DFT results

MACE-MPA-0 (machine-learned potential) predicts that tetragonal YSi2TaO8 [I-4m2, tetragonal] has a bulk modulus B0 of 194 GPa.
SevenNet-l3i5+D3(BJ) (machine-learned potential) predicts that monoclinic Zn2CdRbKSe4 [Cm, monoclinic] has a lowest zone-center optical phonon frequency (negative if imaginary) of 35.39 1/cm.
revTPSS gives hexagonal Al3RuNb2 [P63/mmc, hexagonal] a DOS near EF (about ±0.4 eV) of 0.662 states/eV per atom.
hybrid DFT (HSE06) predicts that rhombohedral GaHf2C [R-3m, rhombohedral] ([11-20] axis strained uniaxially by +1.5%) has a DOS near EF (about ±0.2 eV) of 0.233 states/eV per atom, a ⟨vF⟩ of 6.607 10⁵ m/s, an energy relative to the unstrained structure of 2.848 meV atom⁻¹ and a uniaxial tensile stress (negative in compression) of 3.712 GPa.
DFT (PBEsol) gives tetragonal HfAlNaO4 [I-4, tetragonal] an atomic volume of 16.2 Å³ per atom.
hybrid DFT (HSE06) gives rhombohedral lanthanum ferrite [R-3c, rhombohedral] a maximum spin magnetic moment on a single atom of 4.250 Bohr magnetons. Measurements on LaFeO3 (orthorhombic perovskite, Pnma) find an ordered moment of 4.6 μB (for Fe).
vdW-DF3-opt2 predicts that MgGeSe2 [P-3m1] has a CBM effective mass of 0.15 m0.
rMS-RPBEl gives Ti3In2Al [P4/mmm] a formation enthalpy of -0.30 eV atom⁻¹.